Calculated properties

r²SCAN run on ordered Hg0.5Zn0.5C2N2S2 (No. 82) finished: lattice constant a = 11.13 Å, density = 2.907 g/cm³, mean distance to the nearest neighbour = 1.457 Å; vs measured: a = 11.032, c = 4.429 Å (X-ray diffraction)
r²SCAN run on InN (F-43m), +1.2% uniaxial strain along [111] finished: lattice constant a = 5.015 Å, density = 6.787 g/cm³, mean distance to the nearest neighbour = 2.170 Å, shortest distance from In to its first shell of neighbours = 2.170 Å, longest distance from In to its first shell of neighbours = 2.177 Å, mean transverse strain = -0.293 %; vs measured: unstrained InN (3C, F-43m): a = 4.98 Å (298 K); unstrained InN (cubic, F-43m): density 6.97 g/cm³ (X-ray)
r²SCAN run on MnHfSb2 (P-3m1) finished: lattice constant a = 4.079 Å, lattice constant c = 6.501 Å, density = 8.455 g/cm³, mean distance to the nearest neighbour = 2.837 Å, mean distance from Mn to its 6 nearest neighbours = 2.812 Å
r²SCAN run on MgGeAs2 (No. 122) finished: lattice constant a = 5.957 Å, lattice constant c = 11.11 Å, density = 4.157 g/cm³, mean distance to the nearest neighbour = 2.482 Å
r²SCAN run on SnHfO3 (No. 160), (0001) plane strained biaxially by -4.5% finished: lattice constant a = 5.604 Å, lattice constant c = 7.569 Å, density = 8.353 g/cm³, mean distance to the nearest neighbour = 2.030 Å, shortest distance from Sn to its first shell of neighbours = 2.221 Å, longest distance from Sn to its first shell of neighbours = 2.221 Å
r2SCAN+D3(BJ) run on TiSe2 (No. 186), (0001) plane strained biaxially by +0.8% finished: lattice constant a = 3.560 Å, lattice constant c = 12.27 Å, density = 5.073 g/cm³, mean distance to the nearest neighbour = 2.551 Å, shortest distance from Se to its first shell of neighbours = 2.549 Å, longest distance from Se to its first shell of neighbours = 2.555 Å; vs measured: unstrained TiSe2 (hexagonal, P-3m1): density 5.26 g/cm³
r²SCAN run on CuAu-type CuInSe2 finished: lattice constant a = 4.126 Å, lattice constant c = 5.777 Å, density = 5.678 g/cm³, mean distance to the nearest neighbour = 2.474 Å, shortest distance from Se to its first shell of neighbours = 2.425 Å, longest distance from Se to its first shell of neighbours = 2.619 Å; vs measured: CuInSe2 (chalcopyrite, I-42d): density 5.77 g/cm³
r²SCAN run on Ti2ZnGe3 (Amm2), -1% biaxial strain in the (100) plane finished: lattice constant a = 3.694 Å, lattice constant b = 3.634 Å, lattice constant c = 13.83 Å, density = 6.780 g/cm³, mean distance to the nearest neighbour = 2.609 Å, shortest distance from Ti to its first shell of neighbours = 2.614 Å
PBEsol run on CaSnS2 (No. 129), P21/m before relaxation finished: lattice constant a = 4.029 Å, lattice constant c = 11.45 Å, density = 3.985 g/cm³, mean distance to the nearest neighbour = 2.821 Å, shortest distance from Sn to another atom = 2.849 Å
HSE06 run on ordered Mg0.25Cd0.25Zn0.5S (No. 111), (001) plane strained biaxially by +1% finished: lattice constant a = 5.631 Å, lattice constant c = 5.574 Å, density = 3.717 g/cm³, mean distance to the nearest neighbour = 2.404 Å, shortest distance from Cd to its first shell of neighbours = 2.527 Å, longest distance from Cd to its first shell of neighbours = 2.527 Å
r²SCAN run on WAlS4 (Cmmm) finished: lattice constant a = 7.915 Å, lattice constant b = 8.426 Å, lattice constant c = 3.427 Å, density = 4.927 g/cm³, mean distance to the nearest neighbour = 2.352 Å, mean distance from S to its 3 nearest neighbours = 2.393 Å
rVV10 run on SbBr3 (P-1) finished: lattice constant a = 6.758 Å, lattice constant b = 7.055 Å, lattice constant c = 7.059 Å, density = 4.386 g/cm³, mean distance to the nearest neighbour = 2.788 Å, shortest distance from Br to its first shell of neighbours = 2.782 Å; vs measured: SbBr3 (phase not stated): density 4.35 g/cm³ (298 K)
r²SCAN run on LaNi2PN (No. 63) finished: lattice constant a = 3.639 Å, lattice constant b = 11.18 Å, lattice constant c = 6.744 Å, density = 7.294 g/cm³, mean distance to the nearest neighbour = 2.171 Å
r²SCAN run on V8Rh (No. 139) finished: lattice constant a = 8.918 Å, lattice constant c = 2.988 Å, density = 7.134 g/cm³, mean distance to the nearest neighbour = 2.557 Å, shortest distance from Rh to its first shell of neighbours = 2.605 Å, longest distance from Rh to its first shell of neighbours = 2.605 Å
r²SCAN run on Ca2NiPtGa (No. 44), at 6 gigapascals finished: lattice constant a = 4.069 Å, lattice constant b = 8.611 Å, lattice constant c = 5.361 Å, density = 7.137 g/cm³, mean distance to the nearest neighbour = 2.627 Å, shortest distance from Ca to its first shell of neighbours = 2.913 Å
r²SCAN run on NaScBi2O6 (No. 146), (0001) plane strained biaxially by +1.5% finished: lattice constant a = 5.688 Å, lattice constant c = 15.24 Å, density = 6.788 g/cm³, mean distance to the nearest neighbour = 2.151 Å, shortest distance from Bi to its first shell of neighbours = 2.109 Å, longest distance from Bi to its first shell of neighbours = 2.403 Å